monteponite (CdO), neutral $\mathrm{V_{Cd}}$, 32-atom cell, O-rich by DFT-LDA => defect formation energy 1.62 eV
WTiCP (R3m), $\mathrm{O_{P}}$, 1 in 7 by GGA-PBEsol => density of states within about 0.4 eV of the Fermi level 0.459 states/eV per atom
AcBa$_{3}$ (P6$_{3}$/mmc) by GGA-PBEsol => density of states within about 0.4 eV of the Fermi level 1.685 states/eV per atom
WSSe (P-3m1), nanosheet, 1 layer by GGA-PBE (remark: doubtful) => electron affinity 3.80 eV
Re$_{2}$WO$_{9}$ (P4/mmm), $\mathrm{N_{O}}$ (site 1 of 4), 5.56% N by GGA-PBEsol => density of states within about 0.4 eV of the Fermi level 0.171 states/eV per atom
LaAg$_{2}$Mg, film with its surfaces parallel to the (110) planes, about 10 Å thick (on the ordered crystal's own axes), with Ca for the outermost La by r²SCAN => density of states within about 0.2 eV of the Fermi level 0.552 states/eV per atom
BiTlNa$_{6}$ (R-3m), neutral $\mathrm{V_{Bi}}$, 32-atom cell, from the pure elements by GGA-PBE (remark: doubtful: it includes the strain energy of another functional's geometry) => defect formation energy 1.81 eV
Au (Fm-3m) by PBEsol+D3(BJ) => computed band gap 0.00 eV; vs expt.: band gap 0 eV (a metal, no gap)
fcc Co by LDA (VWN) => net moment 1.58 μB/atom; vs expt.: saturation moment per atom 1.7 μB (fcc, approximate value)
AlAgCl$_{4}$ (C2/m) by DFT-LDA => mean electron mass 0.37 m_e
PbMgO$_{2}$ (P4mm), neutral $\mathrm{V_{O}}$, 32-atom cell by r²SCAN+D3(BJ) (remark: doubtful) => net spin moment of the cell 0.222 μB, largest spin moment on one atom 0.034 μB
Al$_{2}$YLaO$_{6}$ (R32), neutral $\mathrm{V_{Y}}$, 40-atom cell by r²SCAN => net spin moment of the cell 3 μB, largest spin moment on one atom 0.378 μB
ordered W$_{0.5}$Mo$_{0.5}$S$_{2}$ (P-6m2), neutral $\mathrm{V_{S}}$ (next to 3 Mo), under +2% of biaxial strain in the (0001) plane, 24-atom cell, from the pure elements by SevenNet-0+D3(BJ) (machine-learned potential) => defect formation energy 3.26 eV
NbTaInLiN$_{4}$ (F222) by GGA-PBE => volume 11.0 Å³/atom
Ti2GaAs3 (P-6m2), P substituting for As (next to 3 Ga and 3 Ti), 1 in 12 by r²SCAN => density of states within about 0.4 eV of the Fermi level 0.580 states/eV per atom
Ti$_{2}$Hf (C2/m), (100) slab, 21.2 Å film by DFT-LDA => density of states within about 0.2 eV of the Fermi level 1.284 states/eV per atom
ordered Hf$_{0.2}$Ti$_{0.8}$N (Immm) by PET-MAD-S 1.6 (machine-learned potential) => bulk modulus 242 GPa
In$_{6}$PAs$_{5}$ (P3m1), neutral $\mathrm{V_{As}}$ (site 2 of 5), 36-atom cell by r²SCAN (remark: doubtful) => net spin moment of the cell 0.993 μB
CuNiSn8 (C222) by r²SCAN => volume 23.3 Å³/atom
tetragonal HfSrO$_{3}$ (I4/mcm) by HSE06@PBE => computed band gap 5.93 eV; vs expt.: HfSrO3 (cubic perovskite, Pm-3m): band gap 6.1 eV
ordered In$_{0.6}$Ga$_{0.4}$ (I4/mmm), (100) slab, 6.9 Å film by GGA-PBE => surface energy 0.36 J/m2
ordered In$_{0.625}$Ga$_{0.125}$Al$_{0.25}$P$_{0.75}$Sb$_{0.25}$ (Fmm2) by GGA-PBEsol => mean electron mass 0.06 m_e
h-MgO, neutral $\mathrm{Mg_{i}}$, 32-atom cell, Mg-rich by PET-OMat-S (machine-learned potential) => defect formation energy 5.87 eV
ordered In$_{0.8}$Ga$_{0.2}$P (Cm), neutral $\mathrm{In_{i}}$, 30-atom cell, from the pure elements by GGA-PBEsol => defect formation energy 2.67 eV